First-principles data

* Rh3Sn (I4/mmm), -1% biaxial strain in the (100) plane: PBEsol volume 15 Å³/atom
* ordered Cd0.5Hg0.5S (P3m1), +1.2% (0001) biaxial strain: PET-OMat-S (machine-learned potential) volume 27 Å³/atom
* CmNi2 (Fd-3m): HSEsol volume 15 Å³/atom
* KGaSe2 (C2/c), +2.4% (001) biaxial strain: WC volume 31 Å³/atom
* MgSn (P-6m2): PET-OMAD-S (machine-learned potential) volume 24 Å³/atom
* MgCu2SiSeTe3 (Cm): LDA volume 25 Å³/atom
* NbAl4 (R-3m): PBEsol volume 17 Å³/atom
* TiCrNiAl (F-43m), -1.2% uniaxial strain along [001]: HSE06 volume 14 Å³/atom
* Zr2Co2Ag (Immm), +1.5% (001) biaxial strain: r2SCAN volume 17 Å³/atom
* LaCr2Si2C (P4/mmm): LDA volume 14 Å³/atom
* Li2SOH2 (Pmn21): r2SCAN+rVV10 volume 11 Å³/atom
* magnesium metastannate (MgSnO3) (Pnma): PBEsol volume 11 Å³/atom
* BaSb2Bi (C2/m): PET-OMat-S (machine-learned potential) volume 38 Å³/atom
* nickel(II) stannate (NiSnO3) (R-3), uniaxially strained by -1.5% along [11-20]: r2SCAN volume 11 Å³/atom
* HfRhSi2 (Pmn2_1): r2SCAN+rVV10 volume 15 Å³/atom
* chalcopyrite-type zinc silicon diphosphide: PBEsol volume 19 Å³/atom
* yttrium orthoscandate (YScO3) (R3c): PBEsol volume 13 Å³/atom
* Ag3Au2Sn (C2): r2SCAN+SOC volume 18 Å³/atom
* AgSn2 (Fm-3m): HSE06 volume 26 Å³/atom
* Y4AlGa3O12 (P-1): MACE-MPA-0+D3(BJ) (machine-learned potential) volume 11 Å³/atom
* Hf2ZrS3Se3 (P3m1), P = 2 GPa: MACE-MPA-0+D3(BJ) (machine-learned potential) volume 22 Å³/atom
* LuHAt2 (P6_3/mmc), P = 2 GPa: HSE06+D3 volume 26 Å³/atom
* aluminium nitride (AlN) (F-43m), uniaxially strained by +0.75% along [111]: MEAM (force field) volume 10 Å³/atom [experimental value: unstrained AlN (P63mc): volume = 10.43 Å³/atom (diffraction)]
* copper zinc tin sulphide (Cu2ZnSnS4) (P-42m): rVV10 volume 21 Å³/atom [experimental value: Cu2ZnSnS4 (I-4): volume = 20.02 Å³/atom (293 K, diffraction)]
* ordered Sn2.5Ge0.5C2 (I-4): r2SCANh volume 18 Å³/atom
* WMoS3Se (P3m1), P = 4 GPa: GFN1-xTB (tight binding) volume 17 Å³/atom
* Rh7Sn (Fm-3m): PET-MAD-S 1.6 (machine-learned potential) volume 14 Å³/atom
* CsCl-type iron monosilicide, -1% (111) biaxial strain: PET-MAD-S 1.6 (machine-learned potential) volume 10 Å³/atom
* palladium(IV) fluoride (PdF4) (Fdd2): HSE06 (remark: doubtful) volume 13 Å³/atom [experimental value: volume = 12.57 Å³/atom (diffraction)]
* Tl2TaSI5 (I4mm): r2SCAN volume 38 Å³/atom
* Ti2ZnNi3Al2 (P-4m2): r2SCAN volume 13 Å³/atom
* Al3AsSb2 (Pmm2): HSEsol volume 27 Å³/atom